Calculated properties

Task: estimate the GGA-PBEsol result for Co2In3 (space group P-3m1).
Answer: formation energy from the elements 0.0 eV atom⁻¹

Q: What does TPSSh give for CrSeBr (space group C2/m) (using the CrTeBr cell parameters)?
A: The largest local spin magnetic moment μ_spin is 3.225 μ_B.

Q: What does DFT-LDA give for AgCuAl2S4 (space group I-42m) (remark: doubtful: it includes the strain energy of another functional's geometry)?
A: The formation energy from the elements is -0.9 eV atom⁻¹.

Q: What does rigid-ion Morse (force field) give for Sr3Al2O6 (space group I4/mmm) (remark: without LO-TO splitting)?
A: The highest Γ-point phonon frequency is 746 cm⁻¹.

Task: estimate the HSE06 hybrid DFT result for Y3ScBi4O12 (space group Pm).
Answer: calculated minimum direct band gap 3.442 eV

Q: What does MACE-MPA-0 (machine-learned potential) give for Ba2Mo2NO5 (space group P4/mmm)?
A: The cell volume per atom is 14 A^3/atom.

Task: estimate the SCAN+rVV10 result for ZrS2 (space group P63mc) ((0001) biaxial strain, ε = +1%).
Answer: CBM effective mass 0.76 mₑ

Task: estimate the AM05 result for Mn3Fe2Pd (space group P3m1) (remark: not the ground state; doubtful: it includes the strain energy of another functional's geometry).
Answer: formation energy from the elements 0.5 eV atom⁻¹

In experiments on SrO2 (I4/mmm), the volume is 13.76 Å³/atom (diffraction).
Q: What does HSE06 hybrid DFT give for SrO2 (space group I4/mmm)?
A: The cell volume per atom is 14 A^3/atom.

Q: What does AM05 give for Bi2Sb2Se3Te3 (space group Imm2) (remark: doubtful: it includes the strain energy of another functional's geometry)?
A: The formation energy from the elements is -0.1 eV atom⁻¹.

Q: What does r2SCAN meta-GGA give for Sc5As4Se (space group Immm)?
A: The electronic DOS in a window of about ±0.2 eV centered on the Fermi energy is 0.199 states/eV per atom.

Experiment gives CO2 (solid, Pa-3) at ambient pressure a density of 1.56 g/cm³ (solid).
Q: What does HSE06+D3 give for CO2 (space group P42/mnm) (external pressure of 1 GPa)?
A: The c lattice constant is 4.691 Å, the mass density is 1.777 g/cm3, the mean distance to the closest neighbouring atom is 1.161 Å, the shortest C–neighbor distance in the first coordination shell is 1.161 Å and the maximum first-shell bond length around carbon is 1.161 Å.